AgCs2P [#63]
functional: r2SCAN
magnetic moment: 0.00 μB per atom

ScSn2 [I41/amd]
functional: r2SCAN
calculated band gap: 0.00 eV

Ga2CdSiAs4 [#121]
functional: r2SCAN+rVV10
magnetic moment: 0.00 μB per atom

Mg7Bi [Fm-3m]
functional: r2SCAN+rVV10
shear modulus: 20 GPa
Young's modulus: 52 GPa

AgKSe [#129]
functional: PBE
volume: 26.9 Å³ per atom
measured: volume 25.84 Å³/atom (diffraction)

K2HP3O9 [#1]
functional: DD-r2SCANH
excess of the least direct gap over the band gap by DD-r2SCANH: 0.00 eV

LaGdCoAlO6 [Pc]
functional: r2SCAN+U
formation energy: -3.10 eV per atom

Cr2Na2SiO6 [#5]
functional: PBE
density: 3.84 g/cm³
energy above competing phases: 46 meV/atom
cohesive energy: 5.19 eV/atom

Li3Br2Cl [#164]
functional: r2SCAN
density: 3.10 g/cm³
energy above competing phases: 14 meV/atom
cohesive energy: 3.29 eV/atom

NiZnO2 [#123]
functional: r2SCAN
formation energy: -1.34 eV per atom

Hg7MnO2 [#12]
functional: r2SCAN
cohesive energy: 1.77 eV/atom
states at Fermi level: 0.316 per eV per atom

K3BP2 [#15]
functional: r2SCAN+rVV10
formation energy: -0.54 eV per atom

Rh3La3B2 [#189], ISPIN = 1
functional: r2SCAN
volume: 20.7 Å³ per atom

Lu3Zn2P3S2 [R-3m]
functional: r2SCAN+rVV10
density: 6.60 g/cm³
energy above competing phases: 2 meV/atom
cohesive energy: 4.87 eV/atom

CsAl(SO4)2 [P-3]
functional: r2SCAN
density: 3.33 g/cm³
energy above competing phases: -40 meV/atom
cohesive energy: 4.81 eV/atom

InNaS2 [#3]
functional: r2SCAN
magnetic moment: 0.00 μB per atom

PbAl2As2S [#186]
functional: r2SCAN
magnetic moment: 0.00 μB per atom

BeZnF4 [#152]
functional: PBE
density: 2.80 g/cm³
energy above competing phases: 38 meV/atom
cohesive energy: 4.31 eV/atom

HfLuN2Cl [#156]
functional: r2SCAN+rVV10
density: 8.51 g/cm³
energy above competing phases: 44 meV/atom
cohesive energy: 6.57 eV/atom

BaAgSi [P63/mmc]
functional: r2SCAN
formation energy: -0.33 eV per atom

PdLi2O3 [#12]
functional: PBE
magnetic moment: 0.00 μB per atom

NbCsCl6 [#225]
functional: PBE
magnetic moment: 0.00 μB per atom

Hg2TeI2 [#92]
functional: r2SCAN+rVV10
magnetic moment: 0.00 μB per atom

GaNi2Lu2 [#71]
functional: r2SCAN
density: 10.35 g/cm³
energy above competing phases: -17 meV/atom
cohesive energy: 4.76 eV/atom
states at Fermi level: 0.50 per eV per atom